DFT results

Task: estimate the GGA-PBEsol result for scheelite-type BaWO₄ (I4₁/a, No. 88).
Answer: ε∞ (isotropic average) 3.548, isotropically averaged refractive index n(λ → ∞) 1.884 and ne − no 0.002
In the lab, it shows a refractive index of 1.84.

Task: estimate the r²SCAN result for orthorhombic Cd₅MgS₄Se₂ (Pmm2, No. 25).
Answer: ε∞ (isotropic average) 5.409 and isotropically averaged refractive index n(λ → ∞) 2.326